Formula  Space group  System  experiment  Method  Remark  Result
tetragonal MgMn3Te4  No. 115  -  -  SevenNet-0 (machine-learned potential)  -  formation energy -0.3 eV atom⁻¹
IIn  -  two-dimensional (2D) nanosheet  -  MACE-MPA-0 (machine-learned potential)  -  formation energy -0.6 eV atom⁻¹
AgO  P42/mmc  -  AgO (C2/c): volume = 13.33 Å³/atom (diffraction)  GGA-PBE  -  atomic volume 15 Å³ per atom
pyrochlore Ge2O7Y2  -  +1.2% uniaxial strain parallel to [111]  -  LAK  doubtful  hole eff. mass (directional harmonic avg.) 1.643 mₑ